Calculated properties

RuAg₂Cu₃ (space group P3m1), (0001) biaxial strain, ε = +1.2% / DFT-r2SCAN (remark: doubtful) / largest on-site spin moment 1.079 Bohr magnetons
YbFeIn5 (space group P4/mmm) / DFT-PBEsol (remark: not the ground state; doubtful) / density of states within about 0.2 eV of the Fermi energy 0.739 states/eV per atom
Pb₃Mg₃SSe₅ (space group P3m1), [0001], [1-100] shear strain component = +4.5% / DFT-r2SCAN / calculated min. direct gap 1.332 eV
Sc₃CoAl (space group P6₃/mmc) / MACE-MPA-0 (machine-learned potential) / second-order elastic constant C44 40.14 GPa / Poisson's ratio (Hill) 0.269 / polycrystalline longitudinal elastic wave velocity vl 5.683 km/s / S-wave velocity of the polycrystalline material 3.196 km/s / elastic-constant Debye temperature TD 390.7 K
Ba3Al2Se6 (space group I4/mmm) / DFT-r2SCAN / D_calc 4.850 g/cm3 / mean nearest-neighbour distance 2.691 Å / cell length a 4.946 Å / lattice parameter c 26.31 Å / avg. 1NN shell distance (Se site) 2.524 Å
Ti₂Ta₃V₃ (space group Immm), 5 GPa / DFT-PBEsol / density of states within about 0.2 eV of the Fermi energy 1.552 states/eV per atom
ThTlAuSe3 (space group Cmcm) / DFT-r2SCAN / calculated band-gap energy 1.93 eV
Co₉AgCu₂ (space group P-1) / DFT-PBEsol / distance from Ag to its farthest first-shell neighbor 2.578 Å
Sc₃TiN₄ (space group P2/c) / MACE-MPA-0 (machine-learned potential) / minimum optical phonon frequency ω_min at the Γ point (imaginary modes negative) 150.8 cm^-1
Fe₇Pd (space group I4/mmm) / DFT-PBEsol / magnetic moment per atom 2.28 μB/atom
monoclinic indium orthotantalate / SevenNet-l3i5+D3(BJ) (machine-learned potential) / compression modulus 167 GPa [experiment: bulk modulus = 179 GPa (powder, X-ray diffraction under pressure)]
zirconium silicon sulfide (space group P4/nmm), (110) biaxial strain, ε = -2% / DFT-r2SCAN (remark: without LO-TO splitting) / top zone-centre optical mode 390 cm^-1 [experiment: unstrained ZrSiS (tetragonal PbFCl-type, P4/nmm): highest zone-centre phonon = 347 cm⁻¹ (single crystal, 300 K, Raman spectroscopy)]
MgCd2ZnTe4 (space group P-42m) / GAM / formation energy per atom -0.38 eV/atom
Sn₆H₁₆O₄P₂ (space group P-1) / rVV10 / formation energy per atom -0.20 eV/atom
SrSn₃Ti₄O₁₂ (space group Amm2) / MACE-MPA-0+D3(BJ) (machine-learned potential) (remark: without LO-TO splitting) / top zone-centre optical mode 815 cm^-1
CsTlCu₂Br₄ (space group I222) / DFT-r2SCAN / calculated band-gap energy 2.82 eV
TiCrIr₆ (space group P4/mmm) / SevenNet-l3i5 (machine-learned potential) / compression modulus 321 GPa
Li5AgO4 (space group C2/m) / TM / strong optical absorption onset E_onset at 10 μm⁻¹ 2.191 eV / reflectivity at 589 nm 26.43 % / n at 589 nm 3.098 / k at 589 nm 0.225 / n at 193 nm 1.476 / k at 193 nm 0.796
Ni₅CoCu₄Bi₂ (space group Cm) / MACE-MPA-0 (machine-learned potential) / cell volume per atom 14.0 Å³ per atom
C4H6N2O2Ge (space group Pmmn) / r2SCAN+D3(BJ) / cell volume per atom 11.0 Å³ per atom
CsK₂MnSe₄ (space group I-42m), uud spin arrangement / DFT-PBEsol / largest on-site spin moment 1.890 Bohr magnetons / energy relative to the solution from a ferromagnetic initial guess -3.616 meV per Mn atom
Fe2TiO4 (space group Fd-3m) / DFT-PBEsol / formation energy per atom -1.90 eV/atom [experiment: formation enthalpy = -1497.4 kJ/mol (ulvospinel, 298.15 K)]
Ta₆MoW₄Co (space group Imm2) / DFT-HSE06 / cell volume per atom 16.3 Å³ per atom
Co2PtTiGe (space group Amm2), at 6 GPa / DFT-r2SCAN / density of states within about 0.4 eV of the Fermi energy 0.636 states/eV per atom / largest on-site spin moment 1.490 Bohr magnetons